Calculated properties

Formula	Space group	Theory	Remark	Volume [Å³ per atom]	experimental value
RuCoNi3Al5	Amm2, #38	PET-OMat-S (machine-learned potential)	-	12	-
alpha-CuInSe2	-	PET-OMat-S (machine-learned potential)	-	25	volume = 24.29 Å³/atom (diffraction)
PdPtGe2	Pmn21	SevenNet-l3i5 (machine-learned potential)	-	17	-
Mg2GeSiN4	Pc, #7	LDA	-	11	-
HgZnS2	R3m, #160	PBEsol	-	22	-
MgZnO2	R-3m	PBE	-	10	-
SnGe2SeTe2	P3m1, #156	PET-OMAD-S (machine-learned potential)	-	26	-
RbO3I	R3m, #160	PBEsol	-	18	RbO3I (Pm-3m): volume = 18.47 Å³/atom (diffraction)
CrB-type ZrSi	-	MACE-MPA-0 (machine-learned potential)	-	18	volume = 17.49 Å³/atom (diffraction)
sphalerite (ZnS)	-	r2SCAN	-	20	volume = 19.78 Å³/atom (diffraction)
K4Ag2SbBi	Amm2	PBE	-	36	-
CdZnSeTe	P3m1	Stillinger-Weber (force field)	-	28	-
Sr2OS	R-3m, #166	PBE	-	22	-
InGaSe2	Cm, #8	PBEsol+D3(BJ)	doubtful: it relaxed to a cell whose proportions differ from the given one's by over 8%	23	-
Ga5N2PAs2	Cm, #8	optB88-vdW	-	18	-
Zn2HfGeO6	R3, #146	MACE-MPA-0+D3(BJ) (machine-learned potential)	-	11	-